First-principles data

crystal & symmetry & case & functional & volume [A^3/atom] & experimental value \\
\hline
SbFeO$_2$F$_2$ & C2/c, no. 15 & biaxially strained by +2% in the (100) plane & SevenNet-0 (machine-learned potential) & 14.3 & unstrained SbFeO2F2 (C2/c): volume = 13.15 Å³/atom (293 K, diffraction) \\
ordered Sn$_{0.5}$Si$_{0.5}$O$_2$ & Cmmm, no. 65 & biaxially strained by +1.5% in the (010) plane & r2SCAN+rVV10 & 10.1 & - \\